First-principles data

intermetallic Gd2Au2GaBi in P-6m2 | GGA-PBEsol | lattice parameter along the a axis 4.666 Å | c-axis length 7.251 Å | D_calc 11.99 g/cc | mean nearest-neighbour (NN) spacing 2.852 Å
NbO2 (niobium oxide) in C2/m | PET-OMAD-S (machine-learned potential) (remark: doubtful: it relaxed to a cell whose proportions differ from the given one's by over 8%) | volume 13.0 Å3/atom; vs experiment: NbO2 (I41/a): volume 11.69 Å³/atom (diffraction)
ordered Si0.5Sn0.5 in P-6m2 | SCAN | theoretical band-gap energy 0.32 eV
ordered TiGe0.25Si1.75 in C2, +1.2% strain applied along the [001] axis | GGA-PBE | volume 14.5 Å3/atom
HfNb3N4 (hafnium niobium nitride) in C2/m | PET-OMat-S (machine-learned potential) | B_0 303 GPa
intermetallic W2Rh3Co3 in Amm2 | GGA-PBEsol | longest Co–neighbour distance in the first coordination sphere 2.735 Å
La2Cu2V3O10 (lanthanum copper vanadium oxide) in I4/mmm | PBE+U | ΔE_f -2.49 eV/atom
WMoN2 in P-3m1, -1% biaxial strain in the (0001) plane | r²SCAN | near-Fermi-level density of states (DOS, window half-width ≈ 0.2 eV) 0.431 states/eV per atom | mean Fermi velocity ⟨v_F⟩ 7.534 10⁵ m/s
zinc-blende ZnS in F-43m, -1.2% equibiaxial strain in (001) | GGA-PBEsol | volume 19.0 Å3/atom; vs experiment: unstrained ZnS (F-43m): volume 19.84 Å³/atom (diffraction)
HfZrVN3 (hafnium zirconium vanadium nitride) in Imm2 | SevenNet-l3i5 (machine-learned potential) | B_0 251 GPa
MnFe2CoNi2 in P2/m, +0.8% uniaxial strain along [010] | GGA-PBE | magnetization M 1.96 μB/atom
LiAg3Cl4 (lithium silver chloride) in P-43m, -3% equibiaxial strain in (001) | GGA-PBE | volume 25.5 Å3/atom
NiCrP (nickel chromium phosphide) in P-62m | PET-OMat-S (machine-learned potential) | ΔE_f -0.34 eV/atom
PtTe2 (platinum telluride) in P-3m1 | r²SCAN+D3(BJ) (remark: without LO-TO splitting) | highest optical phonon frequency at Γ 171 1/cm
GeAs2S2Te2 in I-4m2 | r²SCAN | volume 24.6 Å3/atom
Sr2MgOsO6 (strontium magnesium osmium oxide) in Fm-3m | GGA-PBE | theoretical band-gap energy 0.00 eV